Calculated properties

Formula; Space group; System; lab value; Theory; Remark; Total magnetic moment per atom [μ_B/atom]
Ga1 N1 Sr2 Ti1; P4/mmm; -; -; r2SCAN+SOC; -; 0.22
NiCu2Al; F-43m; on the lattice of PtCu2Al; -; DFT-PBEsol; -; 0.00
Au1 Pt1 Ru1 V1; Pmmm; -3% isotropic strain within the (100) plane; -; r2SCAN+D3(BJ)-ATM; doubtful; 0.09
Al1 Fe1 Pt1 Ti1; I-4m2; -; -; vdW-DF-cx; -; 0.25
Cs2FeF5; P4/mmm; -; -; DFT-r2SCAN; -; 0.00
Mo1 Ni1 Pt2; P4/mmm; -; -; DFT (LDA); -; 0.00
RbIrF6; R-3m; -; -; DFT (LDA); -; 0.25
Co3 Fe6 Ge2 Si1; C2/m; -; -; DFT-r2SCAN; -; 1.76
Fe3GaGe2; Cmmm; -; -; DFT-PBEsol; -; 0.73
TiMnTe4; P-3m1; -; -; HSE03; -; 0.55
L12 CrPt3; -; +2.25% isotropic strain within the (110) plane; unstrained Cr0.25Pt0.75 (Pm-3m): saturation moment per atom 0.63 μB (spontaneous magnetization); DFT-PBEsol; -; 0.66
MnFe2Rh; I4/mmm; -; -; DFT-r2SCAN; -; 2.48
FePt2Hg; P4/mmm; on the lattice of FePt2Zn; -; DFT-PBEsol; -; 0.84
B2 Mn2 Rh1; Cmmm; [010]–[001] shear strain: +1.5%; -; DFT-HSE06; -; 1.57
YMnCoGe2; F222; -; -; LAK; -; 1.03
F6 Mo1 Na1 Tl2; Fm-3m; +2% isotropic strain within the (111) plane; -; r2SCAN+rVV10; -; 0.30
Co1 Ni1 Si1 Zn1; F-43m; -; -; DFT-r2SCAN; doubtful; 0.34
C1 Cr1 N2 Nb2; Immm; +3% isotropic strain within the (010) plane; -; rev-vdW-DF2; -; 0.00
Fe1 Ge1 N2; P63/mmc; -; -; DFT-r2SCAN; -; 0.51
VAu; P4/nmm; -; -; HISS; doubtful: the cell isn't fully relaxed; 1.33
Cr1 Ni5; Cmmm; -; -; DFT (LDA); -; 0.23
Ba2 Cr1 Nb1 O5 S1; I4mm; -; -; AM05; not the ground state; 0.30
O6 Pb2 Ru1 Sr1; R-3; -; -; AM05+SOC; -; 0.14
Au8 Cu3 Mn1; C2/m; -; -; DFT-r2SCAN; -; 0.38
Ag2MnSnS4; I-42m; -; -; PBEsol+U; -; 0.00
TaTi4VC3; P3m1; -; -; DFT-HSE06; -; 0.25
Cu1 Gd1 Ge2 Mn1; I-4m2; -3.6% isotropic strain within the (100) plane; -; DFT-r2SCAN; -; 2.17
Ga2 Mn1 V1; F-43m; fixed VMnAl2 cell; -; rSCAN; doubtful; 0.14
Lu2FeZnO6; R-3; -; -; mBEEF; -; 0.20
Ag2 Au3 Ni3; Fmm2; -; -; DFT-HSE06; doubtful: the cell isn't fully relaxed; 0.25
Co1 Pd1 Pt2; P4/mmm; -; -; DFT-PBEsol; -; 0.73
L12 FePd3; -; +3% isotropic strain within the (110) plane; unstrained FePd3 (Cu3Au type, Pm-3m): saturation moment per atom 1.06 μB (300 K); OFR2; -; 1.08